r2SCAN gives YCo2H4 (I41/a) a volume of 8.2 Å³/atom.
r2SCAN predicts that K2TlAgF6 (P21/c) has a volume of 17.1 Å³/atom.
r2SCAN+rVV10 predicts that Rb2K3PuCl8 (C2/m) has a volume of 33.5 Å³/atom.
r2SCAN0 gives CaCO3 (C2) a volume of 12.3 Å³/atom. Experimentally, it has a volume of 12.37 Å³/atom (diffraction).
r2SCAN+U predicts that NaMnO2 (Pmmn) has a volume of 10.8 Å³/atom. When it is measured, the volume is 10.84 Å³/atom (diffraction).
r2SCAN gives MnNiSi (P63/mmc) a volume of 11.9 Å³/atom.
HSE06 gives BaS2O7 (C2) a volume of 14.6 Å³/atom.
HSE06 predicts that Rb2HgF4 (R3m) has a volume of 22.0 Å³/atom.
r2SCAN+U predicts that MnCrO4 (P2/c) has a volume of 10.3 Å³/atom. Experiment gives MnCrO4 (Cmcm) a volume of 12.84 Å³/atom (298 K, diffraction).
r2SCAN gives BaCa2(O2)3 (P63/mcm) a volume of 15.7 Å³/atom.
r2SCAN gives MnOsSi (Pnma) a volume of 14.2 Å³/atom.
HSEsol gives AlSiTe3 (P-31m) a volume of 28.9 Å³/atom.
r2SCAN gives GdNiGa (P-62m) a volume of 18.0 Å³/atom.
r2SCAN predicts that Pr2ScMoO6 (P21/c) has a volume of 13.2 Å³/atom.
r2SCAN predicts that Zr4IrBi2 (I4/mcm) has a volume of 24.1 Å³/atom.
r2SCAN predicts that Nb4H5 (P-43m) has a volume of 9.9 Å³/atom.
PBE gives Li4OI2 (P4/mmm) a volume of 18.6 Å³/atom.
r2SCAN+rVV10 gives CaLaCuSe2S (Cmcm) a volume of 22.4 Å³/atom.
r2SCAN+U predicts that AgFeOF2 (Pmma) has a volume of 12.1 Å³/atom.
r2SCAN+U gives NiFe2O4 (P-1) a volume of 10.4 Å³/atom.
r2SCAN predicts that PtSiS (P21/c) has a volume of 16.8 Å³/atom.
r2SCAN+U+rVV10 predicts that CoBr2·2H2O (C2/m) has a volume of 13.5 Å³/atom.
PBEsol predicts that KV5Se8 (C2/m) has a volume of 18.5 Å³/atom.
r2SCAN+U predicts that Sr2YMoO6 (C2/m) has a volume of 14.0 Å³/atom.
rev-vdW-DF2 gives Li2ThSe3 (R3) a volume of 26.1 Å³/atom.
r2SCAN+rVV10 gives Ni5SiSe2 (I4/mmm) a volume of 13.9 Å³/atom.
PBE predicts that UCo (I213) has a volume of 15.7 Å³/atom. As measured, UCo (I213) has a volume of 16.05 Å³/atom (diffraction).
r2SCAN gives SmGa2Al2 (I4/mmm) a volume of 19.2 Å³/atom.
r2SCAN gives LuPt2Ge2 (P4/nmm) a volume of 17.9 Å³/atom.
r2SCAN gives Rb3VTe4 (I-43m) a volume of 42.3 Å³/atom.
r2SCAN predicts that U2Co3Si5 (Ibam) has a volume of 14.8 Å³/atom.
r2SCAN predicts that BeBCN3 (P1) has a volume of 9.3 Å³/atom.